[r²SCAN] Ca4SbAsO (space group I4mm, #107): V/N = 24.3 A^3/atom
[r2SCAN+U] Mn2AlO2(PO4) (space group C2): V/N = 11.9 A^3/atom
[HSEsol] K4YAc6Cl25 (space group Pm, #6): V/N = 28.1 A^3/atom
[GGA-PBE] Zr2Bi (space group I4/mmm, #139): V/N = 24.1 A^3/atom
[GGA-PBEsol] BaIr3ZnAl4 (space group Cmcm, #63): V/N = 18.3 A^3/atom
[r²SCAN] Sr2AlH4(BH4)2Cl (space group C222_1, #20): V/N = 14.0 A^3/atom
[HSEsol] CsLiMgTe2 (space group I-4m2): V/N = 32.7 A^3/atom
[r2SCAN+U] CoVO4 (space group Cmcm, #63): V/N = 10.6 A^3/atom
[HSEsol] Ag3AuBr6 (space group P2/m): V/N = 27.4 A^3/atom
[GGA-PBE] TmPdZn (space group P-62m, #189): V/N = 19.3 A^3/atom
[r²SCAN] MnCl2 (space group I-42d, #122): V/N = 27.7 A^3/atom
[rev-vdW-DF2] LiHCl2 (space group P6_3/mmc, #194): V/N = 19.3 A^3/atom
[r²SCAN] La2MgO4 (space group P4_2/ncm, #138): V/N = 13.8 A^3/atom
[r2SCAN+D4] H3PO2 (space group P21): V/N = 10.3 A^3/atom
[r²SCAN] Co3MnSe8 (space group R-3): V/N = 18.2 A^3/atom
[r2SCAN+rVV10] MoOCl (space group P21/m): V/N = 17.1 A^3/atom
[r2SCAN+U] Sr4Fe4O11 (space group Cmmm, #65): V/N = 12.3 A^3/atom; vs observed: volume 12.17 Å³/atom (diffraction)
[r²SCAN] beta-NaSn: V/N = 29.7 A^3/atom; vs observed: volume 29.85 Å³/atom (295 K, diffraction)
[r2SCAN+U] Ca3MnO4 (space group C2/m): V/N = 13.1 A^3/atom
[r2SCAN+U] Li4Mo3O8 (space group R3m, #160): V/N = 9.5 A^3/atom
[r²SCAN] K3CoAs2 (space group Ibam, #72), no spin: V/N = 29.6 A^3/atom
[r2SCAN+rVV10] Nd3C18Se2F5 (space group P1): V/N = 12.5 A^3/atom
[r²SCAN] Sm2(CN2)3 (space group C2/m): V/N = 13.6 A^3/atom
[GGA-PBE] CrCl3 (space group Pm-3m, #221): V/N = 26.1 A^3/atom; vs observed: CrCl3 (P3212): volume 22.60 Å³/atom (diffraction)
[r2SCAN+U] Yb2VO4 (space group I4_1/acd, #142): V/N = 12.1 A^3/atom
[r²SCAN] LaCo2Pt3 (space group Pmma, #51): V/N = 17.5 A^3/atom
[r2SCAN+U+rVV10] Cs2NaFeCl6 (space group R3m): V/N = 27.7 A^3/atom; vs observed: Cs2NaFeCl6 (Fm-3m): volume 27.64 Å³/atom (300 K, diffraction)
[GGA-PBE] Ca3CrN4 (space group Pmn2_1, #31): V/N = 15.7 A^3/atom
[r²SCAN] TaCoGa8 (space group Pm-3m): V/N = 18.6 A^3/atom
[r2SCAN+U] FeF4 (space group Cmce, #64): V/N = 12.5 A^3/atom
[r2SCAN+rVV10] Tl2HgSb2Te5 (space group R3m, #160): V/N = 34.2 A^3/atom
[r²SCAN] CsUNbO6 (space group P2_1/c, #14): V/N = 19.0 A^3/atom; vs observed: volume 18.50 Å³/atom (diffraction)